First-principles data

## W₃V₂N₅ (P-6m2), Sn_V, substituted fraction x = 1/8
r2SCAN+D3(BJ) results
remark: doubtful: the cells may differ in a second way, such as a distortion that only some of them made, so their differences needn't come from the stated change
density of states within about 0.4 eV of the Fermi level: 0.383 states/eV per atom

## NiInO₃ (R3c)
PET-OMat-S (machine-learned potential) results
volume: 11.2 Å³/atom

## In₄N₃P (P3m1), Va_In⁰ (site 4 of 4), supercell of 32 atoms
DFT-r2SCAN results
density of states within about 0.4 eV of the Fermi level: 0.253 states/eV per atom

## SrBi2O6 (P-31m)
PET-MAD-S 1.6+D3(BJ) (machine-learned potential) results
volume: 15.8 Å³/atom
experiment: volume = 15.77 Å³/atom (diffraction)

## AuPd₄La₂Sb₃ (C222), Pt_Pd (site 2 of 3), substituted fraction x = 1/12
DFT-HSE06 results
density of states within about 0.4 eV of the Fermi level: 0.319 states/eV per atom

## ordered Sn₀.₁₈₇₅Ge₀.₈₁₂₅ (Cm), Va_Sn⁰ (site 3 of 3), Sn-rich case, periodic cell with 48 atoms
MACE-MPA-0 (machine-learned potential) results
remark: doubtful: a label or description may not fit the structure that was computed
formation energy: 0.97 eV

## (11-20)-oriented GaTi₆N surface (R-3), film thickness 11.5 Å
PET-MAD-S 1.6 (machine-learned potential) results
surface energy: 2.26 J/m2

## HgCd₂O₃ (Cm)
TM results
computed gap between filled and empty levels: 0.000 eV